Calculated properties

HSE06 gives O₂Tc (P4₂/mnm) a calculated least direct gap of 0.98 eV.
r²SCAN+U predicts that In₂Li₂MgO₆V (C2/m) has a calculated least direct gap of 0.73 eV.
r²SCAN gives PbSi₆ (R-3) a calculated least direct gap of 1.18 eV.
r²SCAN+rVV10 predicts that Co₃MnSe₄ (Cm) has a calculated least direct gap of 0.79 eV.
As measured, Cd0.5Ca0.5O (alloy, Fm-3m) has an optical gap of 2.83 eV. HSE06 predicts that CaCdO₂ (P4/mmm) has a calculated least direct gap of 2.79 eV and a calculated band gap with spin-orbit coupling of 1.79 eV.
Experimentally, MgTe (F-43m) has a band gap of 3.5 eV (quoted in the Experimental column of Table 1). HSE06 predicts that MgTe (Cmc2₁) has a calculated least direct gap of 2.52 eV and a calculated band gap with spin-orbit coupling of 1.80 eV.
HSE06 gives Al3P3N8 (P4332) a calculated least direct gap of 4.28 eV, a density of 4.13 g/cm³ and an energy above competing phases of 118 meV/atom.
HSE06 gives CaCl₆Gd₂KLaO₅Y₂ (Cm) a calculated least direct gap of 1.14 eV.